First-principles data

PBE+D3(BJ) run on Al1 B1 N1 P1 (P-6m2), (0001)-plane biaxial strain: -0.8% finished: lattice strain Δd/d_0 of the (0001) planes = 0.204 %
rev-vdW-DF2 run on Lu4 O12 Ti3 (R-3), external pressure of 4 GPa finished: volume = 10.8 Å³ per atom
GFN1-xTB (tight binding) run on Ga1 P1 (R-3m), (0001)-plane biaxial strain: -0.75% finished: volume = 23.3 Å³ per atom; vs experiment: unstrained Ga1 P1 (F-43m): volume 20.24 Å³/atom (diffraction)
DFT-PBEsol run on sulvanite Cu3NbS4 (P-43m) finished: volume = 19.9 Å³ per atom; vs experiment: volume 20.80 Å³/atom (294 K, diffraction)
PBE+SOC run on Nb1 W2 (I4/mmm) finished: DOS within ~0.2 eV of E_F = 0.399 states/eV per atom, mean carrier speed at the Fermi energy = 7.908 10⁵ m/s
MACE-MPA-0 (machine-learned potential) run on Ba1 O6 Ru2 Sr1 (Imm2), (001)-plane biaxial strain: +0.8% finished: ΔE vs. the undeformed cell = 1.207 meV per atom, average in-plane stress (tensile positive) = 1.841 GPa
DFT-PBEsol run on Au1 Cd4 Rh1 (I422) finished: cell parameter a = 6.469 Å, unit-cell parameter c = 5.602 Å, density ρ = 10.62 g cm⁻³, nearest-neighbor distance averaged over all atoms = 2.777 Å
DFT-PBEsol run on FeCd13 (C2/m), -1.5% uniaxial strain along [010] finished: cell parameter a = 11.89 Å, lattice parameter b = 8.287 Å, unit-cell parameter c = 5.766 Å, density ρ = 9.054 g cm⁻³, nearest-neighbor distance averaged over all atoms = 2.861 Å, shortest Cd nearest-neighbour distance = 2.835 Å
WC run on Be3 Mg3 S8 Zn2 (C2/m), external pressure of 2 GPa finished: calculated energy band gap = 0.86 eV
DFT (LDA) run on Al1 Cu1 O2 (P4/mmm) (remark: doubtful: it includes the strain energy of another functional's geometry) finished: ΔE_f = -1.53 eV per atom
DFT-PBE run on RuAg (Cmmm) finished: DOS within ~0.2 eV of E_F = 1.072 states/eV per atom, mean carrier speed at the Fermi energy = 4.371 10⁵ m/s, spin polarisation of the electronic states near the Fermi level = 9.62 %, largest local spin magnetic moment μ_spin = 0.841 Bohr magnetons
DFT (LDA) run on Co3 Mo1 Ru3 Ti1 (P4mm), external pressure of 6 GPa finished: DOS within ~0.2 eV of E_F = 1.135 states/eV per atom
GFN1-xTB (tight binding) run on Ge1 N8 Si4 Sn1 (Pm), (001)-plane biaxial strain: +0.5% finished: ΔE vs. the undeformed cell = 0.540 meV per atom, average in-plane stress (tensile positive) = 1.439 GPa
MACE-MPA-0 (machine-learned potential) run on Al1 K1 Te2 (I4/mcm), (001)-plane biaxial strain: -2% finished: volume = 32.6 Å³ per atom
PET-OMAD-S (machine-learned potential) run on Sn3PtS7Se (R3m), +1% uniaxial strain along [0001] finished: volume = 22.9 Å³ per atom
DFT-PBE run on AuSbS2 (C2/m), at 1 GPa finished: DOS at E_F = 0.230 states/eV per atom, mean carrier speed at the Fermi energy = 7.937 10⁵ m/s